Computed values

[PET-MAD-S 1.6 (machine-learned potential)] TaNb6Pd (I4/mmm): cell volume per atom = 17.7 A^3/atom
[rVV10] monoclinic NbTe2 (C2/m): DOS within ~0.4 eV of EF = 0.461 states/eV per atom
[PET-OMAD-S (machine-learned potential)] GeTe₃ (P4/mmm): bulk modulus K = 52 GPa
[r²SCAN] TaPtNi2 (I4/mmm): calculated density = 15.41 g/cm^3, average distance from each atom to its closest neighbor = 2.654 Å, lattice parameter along the a axis = 3.773 Å, lattice parameter c = 7.469 Å, mean distance d_avg of the 12 nearest atoms from the Pt site = 2.659 Å
[MACE-MPA-0 (machine-learned potential)] W₂V₃C₅ (P6̄m2): formation energy per atom = -0.21 eV/atom
[r2SCAN0] Si₂CGe (I4̄2d): calculated Eg = 1.94 eV
[r²SCAN] YPdAl2 (Cmcm): DOS within ~0.2 eV of EF = 0.415 states/eV per atom
[GGA-PBEsol] TiZn (P4/nmm) (remark: doubtful): DOS within ~0.2 eV of EF = 0.790 states/eV per atom, mean Fermi velocity ⟨vF⟩ = 2.939 10⁵ m/s
[LDA (VWN)] Ta2Ti (I4/mmm): DOS within ~0.2 eV of EF = 1.841 states/eV per atom, mean Fermi velocity ⟨vF⟩ = 3.308 10⁵ m/s
[PET-MAD-S 1.6 (machine-learned potential)] ordered Sc₀.₂₅In₀.₂₅Al₀.₅N (P2/m) (remark: without LO-TO splitting): maximum zone-center phonon frequency (no LO-TO splitting) = 709 cm-1
[GGA-PBEsol] InTaO₄ (Cmmm): formation energy per atom = -2.40 eV/atom
[GW (G0W0 from PBEsol)] ordered Cd₀.₂₅Hg₀.₂₅Zn₀.₅Se (P4̄2m), at the lattice parameters of CdHgZn₂S₄: calculated lowest direct band-gap energy E_dir = 1.437 eV
[rVV10] ordered Hf₀.₈Zr₀.₂S₁.₈Te₀.₂ (P3m1), uniaxial [112̄0] strain of -1.5%: wavenumber of the lowest-lying optical phonon at the Brillouin zone centre (negative if imaginary) = 12.71 cm-1
[LDA] SnCd4S2Te3 (R3m): formation energy per atom = -0.34 eV/atom
[PET-MAD-S 1.6 (machine-learned potential)] ZrZn₅ (Cmmm): formation energy per atom = -0.23 eV/atom
[r²SCAN] V₂Cu₃Ir₃ (P6̄m2), at the lattice parameters of V₂Ru₃Ir₃: DOS within ~0.2 eV of EF = 0.654 states/eV per atom
[PET-OMAD-S (machine-learned potential)] Ga5Al3Sb8 (R3m): cell volume per atom = 28.7 A^3/atom
[PBEsol+D3(BJ)] zincblende GaN, under biaxial strain of +2.4% in the (110) plane: cell volume per atom = 11.6 A^3/atom [experiment: unstrained GaN (P63mc): volume 11.52 Å³/atom (diffraction)]
[HSE] Ba₃BeN₂O (P4/mmm): calculated lowest direct band-gap energy E_dir = 1.455 eV
[r²SCAN] CdIn₄As₄S (R3m): formation energy per atom = -0.46 eV/atom
[LAK] MnCo2Ge (Fm-3m), +1.6% uniaxial strain along [111]: DOS within ~0.2 eV of EF = 0.374 states/eV per atom, mean Fermi velocity ⟨vF⟩ = 5.125 10⁵ m/s, degree of spin polarisation around EF = 35.07 %, largest on-site spin moment = 3.312 μ_B [experiment: unstrained MnCo2Ge (Fm-3m): ordered moment 3.25 μB (for Mn, XMCD)]
[PET-OMat-S (machine-learned potential)] Ti₃Ni (Pm3̄n): formation energy per atom = -0.20 eV/atom
[GGA-PBEsol] HgIn₄As₄O (R3m): wavenumber of the lowest-lying optical phonon at the Brillouin zone centre (negative if imaginary) = -40.93 cm-1
[r²SCAN] Ta₂Mo₃Ni (R3̄m): formation energy per atom = 0.01 eV/atom
[r²SCAN] AuAg2 (C2/m): cell volume per atom = 17.4 A^3/atom
[HSE12s] V₂Zn₅Fe (C222) (remark: doubtful: the cell isn't fully relaxed): cell volume per atom = 15.5 A^3/atom
[HSE12s] Nb₂IrPt₅ (I4/mmm): DOS within ~0.2 eV of EF = 0.737 states/eV per atom
[r²SCAN] In₃B₄P₄As₃ (R3m): calculated density = 4.975 g/cm^3, average distance from each atom to its closest neighbor = 2.176 Å, lattice parameter along the a axis = 3.135 Å, lattice parameter c = 86.63 Å, mean distance d_avg of the 4 nearest atoms from the B site = 1.951 Å
[r2SCAN+D3(BJ)] Mg₂SiO₄ (Cmc2₁) (remark: doubtful: it includes the strain energy of another functional's geometry): formation energy per atom = -2.94 eV/atom [experiment: Mg2SiO4 (forsterite, Pnma): formation enthalpy -2175.7 kJ/mol, or -3.2214 eV/atom (298 K)]
[r²SCAN] SrMgRh₂Ge₂ (P3̄m1): DOS within ~0.2 eV of EF = 0.521 states/eV per atom, isotropically averaged Drude plasma energy = 4.567 eV, Drude plasma frequency for light polarized in the basal plane = 5.309 eV, Drude ħω_p (c-axis component) = 2.491 eV, ρ × λ (directional average) = 14.03 10⁻¹⁶ Ω m², ρλ figure of merit for basal-plane transport = 10.94 10⁻¹⁶ Ω m²
[PET-OMAD-S (machine-learned potential)] TaSb₂ (P4/nmm): cell volume per atom = 22.2 A^3/atom
[BLYP+U] columbite TiO₂: direction-averaged optical dielectric constant = 6.518, zero-frequency electronic refractive index (directional average) = 2.553 [experiment: TiO2 (anatase, I41/amd): refractive index 2.6 (at 589 nm, single listed index); TiO2 (rutile, P42/mnm): electronic permittivity 7.37 (weighted mean over directions)]